Simulation summary

## Ag3 Au1 Hf2 [P4mm]
DFT (PBEsol) results
remark: without LO-TO splitting
highest phonon wavenumber at q = 0 (without LO–TO splitting): 165 cm⁻¹

## Cd4 Hg1 S3 Te2 [R3m]
DFT (r2SCAN) results
remark: without LO-TO splitting
highest phonon wavenumber at q = 0 (without LO–TO splitting): 284 cm⁻¹

## Ag1 Cu1 S4 Tl2 [I-42m], biaxial ε∥ = +1.2%, (001) plane
PET-MAD-S 1.6 (machine-learned potential) results
remark: without LO-TO splitting
highest phonon wavenumber at q = 0 (without LO–TO splitting): 292 cm⁻¹

## α-Ti [P63/mmc], +4.5% shear strain between [11-20] and [1-100]
hybrid DFT (HSE06) results
remark: without LO-TO splitting
highest phonon wavenumber at q = 0 (without LO–TO splitting): 183 cm⁻¹

## As3 In5 P2 [I-4m2]
GFN1-xTB (tight binding) results
remark: without LO-TO splitting
highest phonon wavenumber at q = 0 (without LO–TO splitting): 340 cm⁻¹

## Be5Pt [F-43m], +1.12% shear strain between [001] and [110]
DFT (PBEsol) results
remark: without LO-TO splitting
highest phonon wavenumber at q = 0 (without LO–TO splitting): 888 cm⁻¹

## MgIrAgAl [F-43m]
DFT (PBEsol) results
remark: without LO-TO splitting
highest phonon wavenumber at q = 0 (without LO–TO splitting): 313 cm⁻¹

## B1 Se1 [R-3m]
PBEsol+D3(BJ) results
remark: without LO-TO splitting
highest phonon wavenumber at q = 0 (without LO–TO splitting): 1060 cm⁻¹

## alpha-TeO2, uniaxial strain ε = +1.2% along [100]
DFT (PBEsol) results
remark: without LO-TO splitting
highest phonon wavenumber at q = 0 (without LO–TO splitting): 723 cm⁻¹
experiment: TeO2 (P41212): highest zone-centre phonon 786 cm⁻¹ (at 85 K, by Raman scattering, on a single crystal)

## Ti1 V1 W6 [P4/mmm]
PET-MAD-S 1.6 (machine-learned potential) results
remark: without LO-TO splitting
highest phonon wavenumber at q = 0 (without LO–TO splitting): 275 cm⁻¹

## Co1 Ge1 Ti1 [P-62m]
PET-OMat-S (machine-learned potential) results
remark: without LO-TO splitting
highest phonon wavenumber at q = 0 (without LO–TO splitting): 303 cm⁻¹

## Cd1 In2 N4 Si1 [I-42m], under an applied pressure of 5 GPa
DFT (PBEsol) results
remark: without LO-TO splitting
highest phonon wavenumber at q = 0 (without LO–TO splitting): 799 cm⁻¹

## Cd4 Mg2 S3 Se3 [Cm]
DFT (r2SCAN) results
remark: without LO-TO splitting
highest phonon wavenumber at q = 0 (without LO–TO splitting): 293 cm⁻¹

## Co1 Pt1 [R-3m]
DFT (PBEsol) results
remark: without LO-TO splitting
highest phonon wavenumber at q = 0 (without LO–TO splitting): 295 cm⁻¹

## Ba3FeNb2O9 [P-3m1]
MACE-MPA-0 (machine-learned potential) results
remark: without LO-TO splitting
highest phonon wavenumber at q = 0 (without LO–TO splitting): 731 cm⁻¹

## MgAgAs-type LuNiSb, under an applied pressure of 8 GPa
DFT (PBEsol) results
remark: without LO-TO splitting
highest phonon wavenumber at q = 0 (without LO–TO splitting): 222 cm⁻¹